Computed values

At the rev-vdW-DF2 level, a neutral Se-on-Zr antisite in ZrSSe in P6_3mc (relative to the pure elements, supercell of 24 atoms) shows an E_form of 4.72 eV.

At the DFT (PBEsol) level, a neutral vacancy on the La sublattice in LaIn2N3 in P-3m1 (24-atom supercell) (remark: doubtful: the moment doesn't fit the electron count, so bands are partly filled on this k-mesh) shows a net magnetic moment of the simulation cell (spin only) of 2.299 μ_B and a largest on-site spin moment of 0.257 μ_B.

According to optB86b-vdW, SnPbGe2Se3S in Cm (remark: doubtful: it includes the strain energy of another functional's geometry) has a heat of formation of -0.41 eV/atom.

At the PBE+D3(BJ) level, a sheet of As2Se3 in P21/c (2 layers) shows an E_vac − E_VBM of 5.09 eV.

According to DFT (LDA), a neutral native C interstitial in Si4Ge3C in P-43m (relative to the pure elements, supercell of 32 atoms) (remark: doubtful: it includes the strain energy of another functional's geometry) has an E_form of 2.08 eV.

According to DFT (PBE), the (010) surface of brookite TiO2 in Pbca (9.3 Å film) has a conduction band minimum below the vacuum level of 5.24 eV. Experimentally, TiO2 (phase not stated) has an electron affinity of 4.1 eV (from conduction band minimum versus vacuum).

At the DFT (PBE) level, a neutral vacancy on the Se sublattice in ordered CdS0.75Se0.25 in P-43m (relative to the pure elements, supercell of 32 atoms) shows an E_form of 2.73 eV.

At the DFT (r2SCAN) level, Hf3VN4 in R-3m shows a D(E) averaged from about 0.4 eV below to about 0.4 eV above E_F of 0.437 states/eV per atom.

At the DFT (LDA) level, RhAuPb4 (100) in I422 (slab thickness = 10.7 Å) shows a surface energy γ of 0.74 J/m^2.

According to DFT (PBEsol), GeSiO4 in Pmmm has a lattice parameter a of 2.785 angstrom, a unit-cell edge length b of 6.097 angstrom, a c-axis length of 6.111 angstrom, a ρ of 5.272 g/cm³, a mean nearest-neighbor separation of 1.817 angstrom and an average bond length from Ge to its 6 closest atoms of 1.864 angstrom.

According to DFT (PBE), the (11-20) surface of MgZnO2 in P3m1 (9.8 Å film) has a computed minimum direct band gap of 2.222 eV. In the lab, MgZnO2 (alloy, P63mc) shows a band gap of 4.5 eV (film).

At the DFT (PBE) level, TiSiC2 (11-20) in P3m1 (slab thickness = 4.8 Å) shows a mean nearest-neighbor separation of 1.892 angstrom, a separation of the film's two opposite outermost atomic planes of 3.379 angstrom and a min. internuclear distance of 1.800 angstrom.

According to DFT (r2SCAN), a neutral N interstitial in wurtzite AlN in P63mc (48-atom cell) has a displacement d_max of the most displaced host atom of 0.606 angstrom.

At the DFT (PBE) level, Pb3Se2Te in C2/m shows an atomic volume of 31.7 Å^3/atom.

At the rev-vdW-DF2 level, GeSe2 in P-3m1 shows a lattice parameter a of 3.624 angstrom and a c-axis length of 6.052 angstrom.

At the vdW-DF-C09 level, NbMoS4 in Cm shows a D(E) averaged from about 0.2 eV below to about 0.2 eV above E_F of 0.495 states/eV per atom.